DFT results

Q: What does optB88-vdW give for alpha′-Ag₃In [Pm3̄m]?
A: The density of states within about 0.2 eV of the Fermi energy is 0.307 states/eV per atom, the ⟨v_F⟩ is 12.30 10⁵ m/s, the arithmetic mean of the Voigt and Reuss shear moduli is 19.14 GPa, the E_Hill is 53.34 GPa, the elastic stiffness constant C11 is 93.64 GPa and the elastic stiffness constant C12 is 78.41 GPa.
As measured, Ag3In (alloy, P63/mmc) has a Young's modulus of 82.3 GPa (303 K, nanoindentation).